Simulation summary

## monoclinic BaBiO3 (C2/m)
AFQMC on cohesion (against r2SCAN) results
correction by AFQMC to the cohesive energy: 0.01 eV per atom

## tetragonal BiPt2Y5 (#140)
r2SCAN results
density: 8.25 g/cm³
energy above competing phases: 8 meV/atom
cohesive energy: 5.31 eV/atom
states at Fermi level: 0.80 per eV per atom

## monoclinic HfBa3O5 (#11)
r2SCAN results
density: 6.82 g/cm³
energy above competing phases: 55 meV/atom
cohesive energy: 6.18 eV/atom

## monoclinic SrC2 (#15)
r2SCAN results
volume: 17.9 Å³/atom
expt.: volume 19.25 Å³/atom (diffraction)

## cubic TlPmLi2 (#225)
r2SCAN+rVV10 results
shear modulus: 35.7 GPa
Young's modulus: 85.3 GPa

## Cd6BeCoCr16S32 (P3m1)
r2SCAN results
theoretical band gap: 1.02 eV

## LaPd6Si3 (P63/m)
r2SCAN results
net moment: 0.00 μB/atom

## Ti2VO4 (P1)
r2SCAN+U results
net moment: 0.24 μB/atom

## LiCu5Al6Te12 (P2221)
r2SCAN results
shear modulus: 25 GPa
Young's modulus: 64 GPa

## tetragonal TiO2 (#86), (102) slab
r2SCAN results
surface energy: 0.86 J/m2
expt.: TiO2 (rutile, P42/mnm): mean surface energy 2.2 J/m² (surface enthalpy)

## monoclinic Ti3HfO5 (#8)
r2SCAN+U results
net moment: 0.05 μB/atom

## orthorhombic Cu2OF2 (#70)
r2SCAN+U+rVV10 results
bulk modulus: 45 GPa

## Fe6CoRh5 (Immm)
r2SCAN results
shear modulus: 85 GPa
Young's modulus: 224 GPa

## trigonal Co6CrTi3Si2 (#156), (01-13) slab
r2SCAN results
surface energy: 2.50 J/m2

## Y4MnN5 (C2/m)
r2SCAN+U results
net moment: 0.00 μB/atom

## tetragonal NbMnN (#129), double counting: fixed, bands: r2scan, kelvin: 600
r2SCAN+DMFT at 600 K with a fixed double counting results
magnetic ions' share of the states at the poorer edge of the gap by DMFT, taken as 0 if there is no gap or a wide band sets it: 0.00 %

## triclinic Cu2WScC (#1)
r2SCAN results
density: 9.21 g/cm³
energy above competing phases: 127 meV/atom
cohesive energy: 5.66 eV/atom
states at Fermi level: 0.46 per eV per atom

## monoclinic Mo2PtCuS6 (#5)
r2SCAN+rVV10 results
volume: 19.8 Å³/atom

## rhombohedral MnSr3AsF5 (#166)
r2SCAN+U results
shear modulus: 34 GPa
Young's modulus: 86 GPa

## ScNbO3 (Cmc21)
r2SCAN results
theoretical band gap: 1.65 eV

## Al2Ti3O5 (C2/m)
r2SCAN+U results
net moment: 0.00 μB/atom

## orthorhombic In2PbS4 (#63)
HSE06 results
theoretical least direct gap: 1.76 eV
theoretical band gap with spin-orbit coupling: 1.08 eV

## monoclinic RuScAu2O6 (#7)
r2SCAN results
volume: 13.2 Å³/atom

## orthorhombic AlFeB (#51)
r2SCAN results
net moment: 0.22 μB/atom

## monoclinic Hf2TeO6 (#14)
r2SCAN+rVV10 results
volume: 12.7 Å³/atom

## triclinic Cu2Li2O3 (#2)
r2SCAN results
energy of formation: -1.31 eV/atom

## monoclinic Bi4Al4Sc (#6)
r2SCAN+rVV10 results
volume: 25.1 Å³/atom

## YTi3N5 (C2/m)
r2SCAN results
net moment: 0.00 μB/atom

## monoclinic Al5Ni3Be4O16 (#12)
HSE06 results
theoretical least direct gap: 2.21 eV
density: 4.38 g/cm³
energy above competing phases: 95 meV/atom

## rhombohedral Fe3Lu (#166)
r2SCAN results
energy of formation: -0.05 eV/atom

## monoclinic GeTcO4 (#14)
r2SCAN results
energy of formation: -1.72 eV/atom

## Y2RuO6 (C2/c)
r2SCAN+rVV10 results
density: 5.52 g/cm³
energy above competing phases: 21 meV/atom
cohesive energy: 6.27 eV/atom